tetragonal Sc<sub>4</sub>In<sub>3</sub>N<sub>7</sub> (I4mm, tetragonal); PET-OMat-S+D3(BJ) (machine-learned potential); softest optical mode frequency at q = 0 (negative if unstable) 77.22 cm⁻¹
orthorhombic Zr<sub>8</sub>Zn<sub>4</sub>InGa<sub>3</sub> (Immm, orthorhombic), ε<sub>biax</sub> = -4.5% in the (010) plane; DFT (PBEsol); atomic volume 17.7 Å³ per atom
B2 CoGa, ε<sub>biax</sub> = -0.75% in the (111) plane; DFT (r2SCAN); atomic volume 11.4 Å³ per atom [measured: unstrained CoGa (Pm-3m): volume = 11.98 Å³/atom (diffraction)]
C5FeS5 (C2/c), at 4 GPa; DFT-LDA; directionally averaged hole effective mass (harmonic mean) 1.175 mₑ
cubic cobalt (Pm-3n, cubic); DFT (PBEsol); power reflection coefficient at 589 nm 60.50 %; refractive index at 589 nm 3.095; k (589 nm) 3.817; refractive index at 193 nm 1.376; k (193 nm) 2.410 [measured: Co (P63/mmc): refractive index = 2.35 (at 650 nm)]
ilmenite CdTiO3 (R-3), at 2 GPa; DFT (r2SCAN); lattice parameter a 5.245 Å; cell length c 14.83 Å; D<sub>calc</sub> 5.872 g cm⁻³; mean nearest-neighbour distance 1.953 Å; minimum distance from Cd to its nearest neighbors 2.220 Å; maximum distance from Cd to its first-shell neighbors 2.410 Å [measured: CdTiO3 (E2_2 (ilmenite type), R-3) at ambient pressure: a = 5.26, c = 14.94 Å; CdTiO3 (ilmenite, R-3) at ambient pressure: density = 5.8 g/cm³]
cotunnite-type stannous chloride; r²SCAN+rVV10; D<sub>calc</sub> 3.922 g cm⁻³; mean nearest-neighbour distance 2.682 Å; lattice parameter a 7.994 Å; lattice parameter b 4.063 Å; cell length c 9.885 Å; mean first-shell distance at the Cl site 2.710 Å [measured: density = 3.952 g/cm³ (298 K, solidified from melt, specific gravity 25/4 C), a = 7.793, b = 4.43, c = 9.207 Å (diffraction, on the paper's own axes)]
tetragonal BaSrCl<sub>4</sub> (P4/mmm, tetragonal), ε<sub>biax</sub> = +1.6% in the (110) plane; DFT-LDA; directionally averaged hole effective mass (harmonic mean) 0.940 mₑ; strain energy E<sub>s</sub> 3.596 meV atom⁻¹; average in-plane stress (tensile positive) 1.276 GPa
AlSc2CSn (P4/mmm); DFT (r2SCAN); power reflection coefficient at 589 nm 49.20 %; refractive index at 589 nm 3.290; k (589 nm) 2.739; refractive index at 193 nm 1.315; k (193 nm) 2.075
tetragonal PdPtSi (P4/nmm, tetragonal); MACE-MPA-0 (machine-learned potential); heat of formation -0.69 eV/atom
orthorhombic Fe<sub>3</sub>Pt<sub>2</sub>PdNi<sub>6</sub> (Pmm2, orthorhombic); WC; DOS near E<sub>F</sub> (about ±0.4 eV) 0.904 states/eV per atom; electron spin polarization in an energy window around E<sub>F</sub> -58.14 %; largest on-site spin moment 3.062 μ_B
tetragonal Lu<sub>5</sub>FeAg<sub>4</sub> (P4/mmm, tetragonal); DFT (r2SCAN) (remark: doubtful: it includes the strain energy of another functional's geometry); heat of formation -0.20 eV/atom
perovskite-type Mn<sub>4</sub>C (Pm-3m, cubic), +1.2% uniaxial deformation along [001]; DFT (r2SCAN); net magnetization 2.48 Bohr magnetons per atom
monoclinic iron monosilicide (P2<sub>1</sub>/c, monoclinic), +1.6% uniaxial deformation along [100]; PBEsol+DMFT; maximum PM-phase persistent d-shell moment 0.433 μ_B; largest unscreened (instantaneous) d-shell local moment 1.686 μ_B; effective mass enhancement 1.553
tetragonal Ba<sub>2</sub>Sc<sub>2</sub>O<sub>5</sub> (P4/mmm, tetragonal); hybrid DFT (HSE06); electron band mass 0.72 mₑ
orthorhombic YFeGe<sub>2</sub> (Cmcm, orthorhombic); DFT (r2SCAN); atomic volume 17.8 Å³ per atom
tetragonal PtZn<sub>8</sub> (I4/mmm, tetragonal); DFT-LDA; DOS near E<sub>F</sub> (about ±0.2 eV) 0.264 states/eV per atom
WVRe2Te8 (Imm2); r²SCAN+rVV10; heat of formation -0.03 eV/atom
CsNaOsO4 (I-4), +2% uniaxial strain along [001], other dimensions held; DFT (r2SCAN); strain energy E<sub>s</sub> 0.399 meV atom⁻¹; uniaxial tensile stress (negative in compression) 0.475 GPa
ZrTi5S8 (Cmmm), +1.5% uniaxial strain along [001]; MACE-MPA-0 (machine-learned potential); strain energy E<sub>s</sub> 1.095 meV atom⁻¹; uniaxial tensile stress (negative in compression) 1.382 GPa
trigonal Sc<sub>2</sub>Au<sub>4</sub>Cd<sub>3</sub> (P-3m1, trigonal); PET-MAD-S 1.6 (machine-learned potential); B<sub>0</sub> 84 GPa
hexagonal Nb<sub>3</sub>GaC<sub>2</sub> (P6<sub>3</sub>/mmc, hexagonal); DFT (PBEsol); B<sub>0</sub> 221 GPa
tetragonal Ti<sub>2</sub>Co<sub>4</sub>CuRh (P4/mmm, tetragonal), pressurized to 10 GPa; DFT (r2SCAN) (remark: doubtful); atomic volume 11.6 Å³ per atom
monoclinic AgMnInTe<sub>3</sub> (Cm, monoclinic), 120° spiral magnetic order; B3LYP; largest on-site spin moment 4.299 μ_B; relative total energy (ferromagnetic start = 0) -51.51 meV per Mn atom